First-principles data

1. triclinic Hg3Sb2Br2 in #2: HSE06+D3(BJ) formation energy per atom -0.30 eV atom⁻¹
2. orthorhombic FrPdH in #63: DFT (PBEsol) lowest optical phonon frequency at Γ (imaginary shown as negative) 27.24 cm^-1
3. La2Pd2PSbO2 in P4mm: DFT (r2SCAN) formation energy per atom -2.05 eV atom⁻¹
4. monoclinic CoAsO4 in #12, at 4 GPa: rVV10 lowest optical phonon frequency at Γ (imaginary shown as negative) 216.9 cm^-1
5. orthorhombic Ba2Zn3Sn in #25: PET-OMat-S (machine-learned potential) shear modulus (VRH average) 11.28 GPa, Young's modulus E in the Hill approximation 29.96 GPa, νH 0.328, polycrystalline longitudinal sound velocity 2.906 km/s, transverse wave speed cT in a polycrystalline solid 1.470 km/s, Debye characteristic temperature from elastic data 155.8 K
6. monoclinic ZrTiTe4 in #10, -3% strain along the [001] axis, no transverse cell relaxation: rVV10 (remark: without LO-TO splitting) top zone-centre optical mode 236 cm^-1
7. tetragonal SrAlAgSn2 in #119: DFT (PBEsol) electronic density of states near the Fermi level (within about 0.2 eV) 0.391 states/eV per atom, unscreened plasma energy averaged over polarisation directions 3.561 eV, ωp (basal plane) 3.838 eV, Drude ħω_p (c-axis component) 2.929 eV, ⟨ρλ⟩ (orientational average) 24.45 10⁻¹⁶ Ω m², in-plane ρλ product 21.75 10⁻¹⁶ Ω m²
8. monoclinic La4PAsSb2 in #10, under uniaxial strain of +1% in the [001] direction: DFT (PBEsol) (remark: without LO-TO splitting) top zone-centre optical mode 206 cm^-1
9. tetragonal CdZn2STe2 in #119, under uniaxial strain of +3% in the [001] direction: GLLB-SC calculated band gap Eg 1.35 eV
10. orthorhombic In3AlAs2Sb2 in #35: DFT (LDA) formation energy per atom -0.18 eV atom⁻¹
11. rhombohedral SrPd2Sb in #166: hybrid DFT (HSE06) calculated band gap Eg 0.00 eV
12. hexagonal ScAl2N3 in #187, under uniaxial strain of +0.75% in the [1-100] direction: WC calculated lowest direct band-gap energy E_dir 2.580 eV
13. Mg2SnSiP4 in I-4: DFT (r2SCAN) average volume per atom 22.9 Å^3/atom
14. rhombohedral Si2Ge3 in #160: hybrid DFT (HSE06) average volume per atom 21.7 Å^3/atom
15. tetragonal Pt8Cu in #139: PET-OMat-S (machine-learned potential) average volume per atom 15.2 Å^3/atom
16. orthorhombic SnSi3 in #59, biaxially strained by -2.25% in the (010) plane: evGW0@r²SCAN (remark: doubtful) calculated lowest direct band-gap energy E_dir 0.624 eV
17. tetragonal HfZr3Pd2 in #99: vdW-DF-cx average volume per atom 19.3 Å^3/atom
18. tetragonal Li2TlPO4 in #121: DFT (LDA) calculated band gap Eg 3.31 eV
19. tetragonal Ru2Si in #139, in the Pt2Si lattice: DFT (PBEsol) (remark: without LO-TO splitting) top zone-centre optical mode 366 cm^-1
20. CsKGaCl5 in Imm2: PET-OMat-S (machine-learned potential) average volume per atom 34.4 Å^3/atom
21. orthorhombic Zr2N in #58: hybrid DFT (HSE06) (remark: doubtful: it includes the strain energy of another functional's geometry) energy relative to the P42/mnm phase 0.03 meV atom⁻¹
22. tetragonal Mg2CdZnO4 in #111: DFT (PBEsol) total (electronic + ionic) dielectric constant 8.0
23. tetragonal elemental antimony in #139: hybrid DFT (HSE06) average volume per atom 27.1 Å^3/atom [experiment: Sb (R-3m): volume 30.21 Å³/atom (299 K, diffraction)]
24. rhombohedral Cd2Mg2SeTe3 in #160: hybrid DFT (HSE06) average volume per atom 32.7 Å^3/atom